We ran r²SCAN+rVV10 on VLi3Se4 (space group P-43m) and found that its shear modulus μ is 5 GPa and its E-modulus is 12 GPa.

We ran r²SCAN+U on tungsten trioxide (WO3) (space group P21/c) and found that its cell volume per atom is 16.6 Å³/atom. As measured, WO3 (P4/nmm) has a volume of 13.83 Å³/atom (diffraction).

We ran r²SCAN on Fe2Mn8V9(110) (space group I4/mmm) and found that its electron work function is 4.53 eV.

When Na8HfGe4Se12 (space group P2) is calculated with r²SCAN, the net spin moment is 0.00 μB per atom.

When the (20-1) surface of PdHf15O32 (space group P1) is calculated with r²SCAN, the specific surface energy is 1.52 J/m2.

We ran r²SCAN on TiCs3S3(100) (space group Cmce) and found that its specific surface energy is 0.17 J/m2.

We ran r²SCAN+rVV10 on Zn2Be3O5 (space group Cmc21) and found that its compression modulus is 193 GPa.

We ran r²SCAN on Pd3CsSe3 (space group Fmmm) and found that its shear modulus μ is 8 GPa and its E-modulus is 21 GPa.

We ran r²SCAN on Y9C3O2NF6 (space group Cm) and found that its formation energy from the elements is -2.66 eV per atom.

When K3VO4 (space group P213) is calculated with HSE, the calculated band gap is 5.74 eV.

We ran r²SCAN on rutile zinc fluoride and found that its energy gain upon hole self-trapping is 0.94 eV and its hole polaron level depth (ε_pol − E_VBM) is 2.52 eV.

When InTi2C (space group R-3m) is calculated with r²SCAN, the formation energy from the elements is -0.77 eV per atom.

When InNi5Te2 (space group I4/mmm) is calculated with r²SCAN (remark: the magnetic order is undecided), the largest atom-resolved magnetic moment is 0.24 μB, the spontaneous magnetization is 0.00 T, the absolute spin polarisation at the Fermi level is 0.00 % and the energy of the lowest non-ferromagnetic order relative to the ferromagnetic state is -1 meV per magnetic atom.

We ran r²SCAN on Al2SiO2N2 (space group P4122) and found that its formation energy from the elements is -2.13 eV per atom.

When YIn30MoSe40S8 (space group P1) is calculated with r²SCAN+rVV10 (remark: the magnetic order is undecided), the net spin moment is 0.04 μB per atom.

When ordered CrBr1.5Cl1.5 (space group R3) is calculated with r²SCAN+U+rVV10, the calculated band gap is 2.26 eV.